Calculated properties

## hexagonal NaTe (sodium telluride) in P6₃/mmc, #194
HSE06 results
computed minimum vertical band gap: 1.006 eV

## orthorhombic ordered NaSn₀.₅Ge₀.₅Te₂ in Fmm2, #42
HSE06 results
computed minimum vertical band gap: 0.971 eV

## orthorhombic PSF₃ in Pmn2₁, #31, at 1.5 GPa
DD-PBE0 results
computed minimum vertical band gap: 8.649 eV

## Rb2Pt in Fm-3m, on the lattice of Cs2Pt
HSE06 results
computed minimum vertical band gap: 2.181 eV

## rhombohedral NaSe (sodium selenide) in R3m, #160
PBEsol results
computed minimum vertical band gap: 0.324 eV

## trigonal In₂GaAs₃ (indium gallium arsenide) in P3m1, #156
HSE06 results
computed minimum vertical band gap: 0.365 eV

## tetragonal NbYO₄, +0.75% uniaxial strain along [001]
HSE06 results
computed minimum vertical band gap: 5.652 eV
experiment: unstrained NbYO4 (C2/c): band gap = 4.1 eV

## trigonal AlSnSe₃ (aluminum tin selenide) in P-31m, #162, on the lattice of InSnSe3
HSE12s results
computed minimum vertical band gap: 1.316 eV

## LiTlZrF6 in P312, -3% biaxial strain in the (0001) plane
PBEsol0 results
computed minimum vertical band gap: 7.476 eV

## orthorhombic LaCuSnS₃ (lanthanum copper tin sulfide) in Ama2, #40
r2SCANh+SOC results
computed minimum vertical band gap: 2.383 eV

## stannite-type CdCu₂SiTe₄, +1.5% biaxial strain in the (001) plane, other dimensions held
r2SCAN results
computed minimum vertical band gap: 0.600 eV

## orthorhombic BeHgMgTe₃ (beryllium mercury magnesium telluride) in Imm2, #44
revPBE0 results
computed minimum vertical band gap: 2.466 eV

## Sr4SnGeO8 in C2/m
HSE06 results
computed minimum vertical band gap: 4.553 eV

## tetragonal SrS₂ (strontium sulfide) in I4/mcm, #140
HSE06 results
computed minimum vertical band gap: 3.031 eV

## CsNaSeF6 in P312
r2SCAN0 results
computed minimum vertical band gap: 6.852 eV

## ferroelectric NbLiO₃, -1.2% uniaxial strain along [0001]
PBEsol results
computed minimum vertical band gap: 3.553 eV
experiment: unstrained NbLiO3 (R3c): smallest direct gap = 3.8 eV (single crystal, optical absorption)

## RbCu2VS4 in Ama2, +4.5% shear strain between [100] and [010]
HSE06 results
computed minimum vertical band gap: 2.268 eV
energy relative to the unstrained structure: 0.904 meV atom⁻¹
shear stress σ_s: 0.276 GPa
experiment: unstrained RbCu2VS4 (Ama2): band gap = 1.45 eV (optical measurement)

## rock-salt SrO in Fm-3m, #225
r2SCAN0 results
computed minimum vertical band gap: 5.916 eV
experiment: smallest direct gap = 5.79 eV (NaCl structure, 2 K, at X)

## 2H-SnS₂, +0.8% biaxial strain in the (10-10) plane
HSE06+D3 results
computed minimum vertical band gap: 2.816 eV
energy relative to the unstrained structure: 0.566 meV atom⁻¹
⟨σ_∥⟩ (tension positive): 0.579 GPa
experiment: unstrained SnS2 (P-3m1): smallest direct gap = 2.88 eV (optical measurement)

## zinc-blende LiI in F-43m, #216
HSE06 results
computed minimum vertical band gap: 5.408 eV
experiment: LiI (NaCl structure, Fm-3m): band gap = 6.1 eV

## tetragonal Bi₂Ag₂O₂SSe in P4mm, #99
HSE06 results
computed minimum vertical band gap: 1.583 eV

## monoclinic AuPS₂ in Pm, #6, +2% biaxial strain in the (100) plane
HSE06+D3 results
computed minimum vertical band gap: 1.575 eV
energy relative to the unstrained structure: 7.380 meV atom⁻¹
⟨σ_∥⟩ (tension positive): 2.345 GPa

## monoclinic HfTlS₂Cl in P2₁/m, #11
HISS results
computed minimum vertical band gap: 2.582 eV

## Y2TeSeF2 in C2/m, +0.5% biaxial strain in the (010) plane
DD-RSH-CAM results
computed minimum vertical band gap: 1.994 eV